Calculated properties

Calculations on Zr2CuBi3 [P-4m2] with r²SCAN+rVV10 yield a formation energy per atom of -0.27 eV atom⁻¹.

Calculations on Cu<sub>14</sub>MgO<sub>16</sub> [P-1] with r²SCAN+U+rVV10 yield a formation energy per atom of -0.86 eV atom⁻¹.

Calculations on CaHf<sub>15</sub>O<sub>31</sub> [P1] with r2SCAN yield a formation energy per atom of -3.72 eV atom⁻¹.

Calculations on Mo<sub>2</sub>GaB<sub>2</sub> [Pmmn] with revTPSS yield a formation energy per atom of -0.47 eV atom⁻¹.

Calculations on MnSc4AlNb6O24 [P-1] with r2SCAN yield a formation energy per atom of -3.17 eV atom⁻¹.

Calculations on RbTaSe<sub>2</sub> [P6<sub>3</sub>/mmc] with r²SCAN+rVV10 yield a formation energy per atom of -1.05 eV atom⁻¹.

Calculations on Er<sub>2</sub>ScAs<sub>3</sub> [Immm] with r²SCAN+rVV10 yield a formation energy per atom of -1.73 eV atom⁻¹.

With r2SCAN, we obtain for CaF2-type NiSi<sub>2</sub> a formation energy per atom of -0.35 eV atom⁻¹. In experiments on it, the formation enthalpy is -87.7 kJ/mol (thermochemical value of Oelsen and Samson-Himmelstjerna).

Calculations on ThNiSn [F-43m] with r2SCAN yield a formation energy per atom of -0.73 eV atom⁻¹.

Calculations on SrCa<sub>3</sub>Se<sub>4</sub> [P6<sub>3</sub>mc] with r²SCAN+rVV10 yield a formation energy per atom of -2.32 eV atom⁻¹.

With HSE06, we obtain for CuP<sub>2</sub>O<sub>6</sub> [P2/c] a formation energy per atom of -1.91 eV atom⁻¹.

With r²SCAN+rVV10, we obtain for Mg<sub>3</sub>SiPo [R-3m] a formation energy per atom of -0.39 eV atom⁻¹.

Calculations on TiTaO<sub>4</sub> [P2<sub>1</sub>] with SCAN yield a formation energy per atom of -3.12 eV atom⁻¹.

With r2SCAN, we obtain for BaLaGe<sub>2</sub> [Pmmn] a formation energy per atom of -0.81 eV atom⁻¹.

With r2SCAN, we obtain for Si<sub>8</sub>O<sub>17</sub> [Pmm2] a formation energy per atom of -2.85 eV atom⁻¹.

Calculations on Ba<sub>4</sub>Sr<sub>3</sub>LaIr<sub>4</sub>Ta<sub>4</sub>O<sub>24</sub> [P-43m] with r2SCAN yield a formation energy per atom of -2.65 eV atom⁻¹.